{"formula": "γ-indium(II) selenide", "sg": "R3m, No. 160", "xc": "PBE+D3(BJ)", "B_0 [GPa]": 27, "lab value": "bulk modulus = 35 GPa (3-layer polytype, ultrasonic measurement)"}
{"formula": "NbVN2", "sg": "Pmm2", "xc": "PET-OMat-S (machine-learned potential)", "B_0 [GPa]": 325}
{"formula": "Cd₃In₂O₆", "sg": "R3m, No. 160", "xc": "SevenNet-0 (machine-learned potential)", "B_0 [GPa]": 110}
{"formula": "rock-salt SrS", "sg": "Fm-3m", "xc": "PET-MAD-S 1.6+D3(BJ) (machine-learned potential)", "B_0 [GPa]": 55, "lab value": "bulk modulus = 58 GPa (powder)"}
{"formula": "IrRhAl6", "sg": "P-6m2", "xc": "PET-OMAD-S (machine-learned potential)", "B_0 [GPa]": 157}
{"formula": "MnFeNi", "sg": "Cm, No. 8", "xc": "SevenNet-0 (machine-learned potential)", "B_0 [GPa]": 292}
{"formula": "HfSF₂", "sg": "P4/mmm, No. 123", "xc": "PBEsol", "B_0 [GPa]": 101}
{"formula": "TaN", "sg": "P63/mmc", "xc": "r2SCAN", "B_0 [GPa]": 348, "lab value": "TaN (phase not stated): bulk modulus = 288 GPa"}
{"formula": "body-centered cubic molybdenum", "xc": "PBE", "B_0 [GPa]": 260, "lab value": "bulk modulus = 273 GPa (bcc)"}
{"formula": "RbLiS", "sg": "P6₃/mmc, No. 194", "xc": "PBE", "B_0 [GPa]": 26}
{"formula": "VHfCN", "sg": "P4/mmm, No. 123", "xc": "PBE", "B_0 [GPa]": 254}
{"formula": "simple cubic germanium", "sg": "Pm3̄m, No. 221", "xc": "PET-OMAD-S (machine-learned potential)", "B_0 [GPa]": 71, "lab value": "Ge (Fd-3m): bulk modulus = 74.9 GPa (298 K)"}
{"formula": "Heusler TiNi₂Al", "xc": "PET-OMat-S (machine-learned potential)", "B_0 [GPa]": 164}
{"formula": "GaAlPSb", "sg": "P3m1", "case": "on the lattice of GaAlAsSb", "xc": "PBEsol", "B_0 [GPa]": 48}
{"formula": "AlCu₂InO₄", "sg": "P3̄m1, No. 164", "xc": "MACE-MPA-0 (machine-learned potential)", "B_0 [GPa]": 130}
{"formula": "Al₄P₂AsSb", "sg": "R3m, No. 160", "xc": "PBE", "B_0 [GPa]": 67}